Calculations on tetragonal ordered HgSn0.5Ge0.5As2 (I-4, tetragonal) with r2SCAN+D3(BJ)-ATM yield an atomic volume of 27 Å³/atom.
Calculations on trigonal Pt3Ag2 (P-3m1, trigonal) with HSE06 hybrid DFT yield an atomic volume of 16 Å³/atom.
Calculations on tetragonal CsRbCaCl4 (I4mm, tetragonal) (+2.4% biaxial strain in the (001) plane) with PET-OMat-S (machine-learned potential) yield an atomic volume of 37 Å³/atom.
Calculations on half-Heusler HfPdSn (at 0.5 GPa) with DFT (PBEsol) yield an atomic volume of 21 Å³/atom. When HfPdSn (F-43m) at ambient pressure is measured, the volume is 20.83 Å³/atom (diffraction).
Calculations on monoclinic Ca2ScWO6 (C2/m, monoclinic) with SevenNet-l3i5 (machine-learned potential) yield an atomic volume of 13 Å³/atom.
Calculations on wurtzite cadmium(II) oxide (P6_3mc, hexagonal) with DFT (PBEsol) yield an atomic volume of 16 Å³/atom. As measured, CdO (Fm-3m) has a volume of 12.95 Å³/atom (diffraction).
With SCAN+rVV10, we obtain for monoclinic ordered Rb2Te0.5Se0.5S2 (Cm, monoclinic) an atomic volume of 31 Å³/atom.
With SevenNet-0 (machine-learned potential), we obtain for cubic Ba3InO (Pm-3m, cubic) an atomic volume of 34 Å³/atom.
Calculations on Rh5Ni (P4/mmm) with MACE-MPA-0 (machine-learned potential) yield an atomic volume of 14 Å³/atom.
With GFN1-xTB (tight binding), we obtain for wurtzite SiGe (P63mc) an atomic volume of 23 Å³/atom.
With r2SCAN meta-GGA, we obtain for tetragonal TaTiSi (I4/mmm, tetragonal) an atomic volume of 16 Å³/atom.
Calculations on cubic Ti6PtIn (Pm-3, cubic) with r2SCAN meta-GGA yield an atomic volume of 17 Å³/atom.